Calculated properties

| Formula | Space group | Case | expt. | Theory | Result |
|---|---|---|---|---|---|
| VMn2Ge | P4/mmm | -1.2% biaxial strain in the (100) plane | - | DFT-LDA | net magnetic moment μ 0.19 Bohr magnetons per atom |
| Zr2V2SSe7 | P3m1 | - | - | HSE06+D3(BJ) | maximum local spin moment 1.473 μB |
| BaCa2Cu2Al2 | R-3m | - | - | DFT (r2SCAN) | cell volume per atom 27.7 Å3/atom |
| thallous oxide | - | two-dimensional crystal | - | DFT (r2SCAN) | calculated energy gap 1.26 eV |
| Sr2Ni2As2N | C2/m | - | - | SevenNet-l3i5 (machine-learned potential) | VRH shear modulus G 19.19 GPa; VRH-averaged elastic modulus E 52.10 GPa; Voigt-Reuss-Hill Poisson ratio ν_VRH 0.357; vL (polycrystal) 3.985 km s⁻¹; transverse wave speed cT in a polycrystalline solid 1.877 km s⁻¹; Debye temperature from elastic constants 232.2 K |
| ScPtNiGa | P6_3mc | - | - | PET-OMat-S (machine-learned potential) | min. optical phonon freq. at Γ (imag. as negative) 65.01 cm-1 |
| Pb3ZnS4 | P-43m | - | - | B1WC | calculated energy gap 0.90 eV |
| Co3Ga2Al | I4/mmm | I4/mmm order with 56% unlike pairs | - | WC | N(E) within ~0.4 eV of EF 0.587 states/eV per atom |
| Ta5CuAl4 | P4/mmm | - | - | hybrid DFT (HSE06) | calculated energy gap 0.00 eV |
| TlSr2BiO5 | Immm | - | - | hybrid DFT (HSE06) | calculated energy gap 2.87 eV |
| MnRhP | P-62m | - | - | DFT (r2SCAN) | E_form -0.75 eV/atom |
| In4Si3GeO14 | R-3m | - | - | hybrid DFT (HSE06) | E_form -2.13 eV/atom |
| ordered AlSb0.5P0.5 | I-42d | at 0.5 GPa | - | DD-PBE0 | strong-absorption edge at α = 10 × 10⁴ cm⁻¹ 2.823 eV; optical reflectance for 589 nm light 29.36 %; n at 589 nm 3.360; imaginary refractive index (589 nm) 0.125; n at 193 nm 1.329; imaginary refractive index (193 nm) 2.615 |
| GeH3BCl5AsSi | P2_1/m | at 1 GPa | - | DFT-LDA | conduction-band effective mass 1.43 m_e |
| Na3CrH6 | C2/m | - | - | B3LYP | maximum local spin moment 2.058 μB; median optical excitation energy 8.723 eV |
| W2Pd2AgAu | Imma | - | - | OFR2 | calculated energy gap 0.00 eV |
| Hf2TiVO8 | Pmm2 | at 1.5 GPa | - | SCAN | N(E) within ~0.4 eV of EF 0.122 states/eV per atom; spin polarization ratio near the Fermi energy 99.30 %; maximum local spin moment 1.026 μB |
| epsilon-FeSi | P213 | -4.5% biaxial strain in the (110) plane | unstrained FeSi (cubic, P213): band gap 0.06 eV (single crystal, electrical resistivity) | DFT (PBEsol) | calculated energy gap 0.00 eV |
| NbRuIr2 | P4/mmm | - | - | vdW-DF3-opt2 | cell volume per atom 14.7 Å3/atom |
| MgZn4Se4Te | R3m | - | - | MACE-MPA-0+D3(BJ) (machine-learned potential) | elastic tensor component C44 12.78 GPa; Voigt-Reuss-Hill Poisson ratio ν_VRH 0.347; vL (polycrystal) 4.023 km s⁻¹; transverse wave speed cT in a polycrystalline solid 1.945 km s⁻¹; Debye temperature from elastic constants 223.8 K |
| B1 strontia | - | +1% biaxial strain in the (110) plane | - | optB86b-vdW | harmonic average of the effective mass of holes over crystal directions 0.840 m_e |
| Ru6Cd5P | Immm | - | - | DFT (PBEsol) | net magnetic moment μ 0.07 Bohr magnetons per atom |
| Ag2FeSnS4 | Fmm2 | +2% biaxial strain in the (001) plane | - | HSEsol | calculated energy gap 1.30 eV |
| NaScAg2Cl6 | R3 | at 6 GPa | - | G0W0+BSE | lowest direct exciton binding energy 1.090 eV; E_opt (first bright exciton) 4.890 eV; n_BSE(589 nm) 1.867 |
| Cu6SiO8 | F-43m | - | - | DFT (PBEsol) | net magnetic moment μ 0.30 Bohr magnetons per atom |
| CdIn2SiO6 | R3 | +4.5% uniaxial strain along [0001] | - | DFT (r2SCAN) | cell volume per atom 11.5 Å3/atom |
| MnFe6Co | P4/mmm | +1.5% uniaxial strain along [001] | - | DFT (PBEsol) | calculated energy gap 0.00 eV |
| ZrMoS2Te2 | P-6m2 | - | - | rev-vdW-DF2 | N(E) within ~0.2 eV of EF 0.622 states/eV per atom |
| caesium hexafluorobromate | R-3m | - | - | DFT-LDA | VRH shear modulus G 9.20 GPa; VRH-averaged elastic modulus E 24.85 GPa; elastic tensor component C11 46.65 GPa; elastic tensor component C12 21.23 GPa; elastic tensor component C13 19.97 GPa |
| osmium tetraphosphide | C222_1 | - | OsP4 (h, triclinic, P-1): band gap 0.6 eV (powder, 450 to 500 K, thermal gap, twice the resistivity activation energy, resistivity vs temperature) | TASK | calculated minimum direct band gap 1.500 eV |
| TaWS2Se2 | P-3m1 | - | - | r²SCAN+D3(BJ)-ATM | E_form -0.94 eV/atom |
| Hf6CrSn2 | P-62m | - | - | DFT-LDA | N(E) within ~0.2 eV of EF 0.856 states/eV per atom |